{"formula": "calcium cadmium nickel selenide (Ca₅CdNiSe₇)", "sg": "R3m, #160", "xc": "DFT-r2SCAN", "energy of formation [eV/atom]": -1.74}
{"formula": "Mo₂SiO₇", "sg": "P1, #1", "xc": "r2SCAN+rVV10", "remark": "the magnetic order is undecided", "net moment [μB/atom]": 0.04}
{"formula": "alpha-triberyllium dinitride", "xc": "DFT-HSE06", "calculated least direct gap [eV]": 4.57, "measured": "Be3N2 (Ia-3): band gap = 3.8 eV (film, ellipsometry)"}
{"formula": "Sr3Al3TaSi2O14", "sg": "P321", "xc": "an optimally tuned hybrid (PBE-based)", "tuned share of exact exchange at short range [%]": 34.3, "spread of the Wannier function that it's tuned on [Å²]": 1.04}
{"formula": "magnesium hafnium vanadium nitride (MgHfVN₃)", "sg": "C2/m, #12", "case": "double counting: fixed, bands: pbesol, kelvin: 600", "xc": "PBEsol+DMFT at 600 K with a fixed double counting", "magnetic ions' share of the states at the poorer edge of the gap by DMFT, taken as 0 if there is no gap or a wide band sets it [%]": 0.00}
{"formula": "barium yttrium phosphide (Ba₃Y₂P₄)", "sg": "C2/c, #15", "xc": "DFT-r2SCAN", "net moment [μB/atom]": 0.00}
{"formula": "FeGeS₂", "sg": "C2/c, #15", "xc": "r2SCAN+rVV10", "energy of formation [eV/atom]": -0.36}
{"formula": "magnesium vanadium molybdenum nitride (MgVMo₃N₆)", "sg": "P6₃22, #182", "case": "double counting: fixed, bands: r2scan, kelvin: 600", "xc": "r2SCAN+DMFT at 600 K with a fixed double counting, paramagnetic", "paramagnet's gap by DMFT [eV]": 0.0, "paramagnet's largest lasting local moment along one axis by DMFT [μB]": 0.90, "largest instantaneous local moment along one axis by DMFT [μB]": 1.76}